{"formula": "CdAs2O6", "sg": "P-31m", "case": "+2.25% uniaxial strain along [0001]", "xc": "GGA-PBEsol", "remark": "doubtful", "lattice contribution to the c-axis thermal conductivity at room temperature [W m⁻¹ K⁻¹]": 4.389}
{"formula": "LiNbO2", "sg": "#194", "case": "at a pressure of 4 GPa", "xc": "GGA-PBEsol", "remark": "doubtful", "lattice contribution to the c-axis thermal conductivity at room temperature [W m⁻¹ K⁻¹]": 7.195, "isotopically pure lattice thermal conductivity κ_pure at room temperature, averaged over x, y and z [W m⁻¹ K⁻¹]": 29.89}
{"formula": "Ge5Si", "sg": "#156", "case": "(11-20) plane strained biaxially by +0.75%", "xc": "GGA-PBEsol", "remark": "doubtful", "lattice contribution to the c-axis thermal conductivity at room temperature [W m⁻¹ K⁻¹]": 28.38}
{"formula": "CdCl2-type CdBr2", "xc": "PBE+D3(BJ)", "remark": "doubtful", "lattice contribution to the c-axis thermal conductivity at room temperature [W m⁻¹ K⁻¹]": 0.685}
{"formula": "Zn2STe", "sg": "#156", "case": "at a pressure of 0.5 GPa", "xc": "GGA-PBEsol", "remark": "doubtful", "lattice contribution to the c-axis thermal conductivity at room temperature [W m⁻¹ K⁻¹]": 7.659}
{"formula": "ScGaN2", "sg": "#156", "xc": "GGA-PBEsol", "remark": "doubtful", "lattice contribution to the c-axis thermal conductivity at room temperature [W m⁻¹ K⁻¹]": 37.30}
{"formula": "layered LiCoO2", "case": "(10-10) plane strained biaxially by -2%", "xc": "GGA-PBEsol", "remark": "doubtful", "lattice contribution to the c-axis thermal conductivity at room temperature [W m⁻¹ K⁻¹]": 9.159, "experimental value": "unstrained LiCoO2 (R-3m): thermal conductivity = 4 W/(m K) (polycrystal, 280 K, steady-state)"}
{"formula": "ZnO", "sg": "F-43m", "case": "+1.5% biaxial strain in the (001) plane", "xc": "GGA-PBEsol", "remark": "doubtful", "lattice contribution to the c-axis thermal conductivity at room temperature [W m⁻¹ K⁻¹]": 52.63, "experimental value": "unstrained ZnO (P63mc): thermal conductivity = 54 W/(m K) (single crystal, along c, 300 K)"}
{"formula": "rhombohedral KNbO3", "sg": "#160", "xc": "GGA-PBEsol", "remark": "doubtful", "lattice contribution to the c-axis thermal conductivity at room temperature [W m⁻¹ K⁻¹]": 8.091, "experimental value": "KNbO3 (orthorhombic, Amm2): thermal conductivity = 4 W/(m K)"}
{"formula": "MgZnO2", "sg": "#166", "case": "(11-20) plane strained biaxially by +1.5%", "xc": "GGA-PBEsol", "remark": "doubtful", "lattice contribution to the c-axis thermal conductivity at room temperature [W m⁻¹ K⁻¹]": 7.132}
{"formula": "GeSi3", "sg": "#156", "case": "(0001) plane strained biaxially by -0.8%", "xc": "GGA-PBEsol", "remark": "doubtful", "lattice contribution to the c-axis thermal conductivity at room temperature [W m⁻¹ K⁻¹]": 41.07, "experimental value": "Si0.75Ge0.25 (alloy, amorphous): thermal conductivity = 0.76 W/(m K) (298 K, sputtered film, out-of-plane)"}
{"formula": "LiBC", "sg": "#194", "case": "at a pressure of 3 GPa", "xc": "GGA-PBEsol", "remark": "doubtful", "lattice contribution to the c-axis thermal conductivity at room temperature [W m⁻¹ K⁻¹]": 25.53}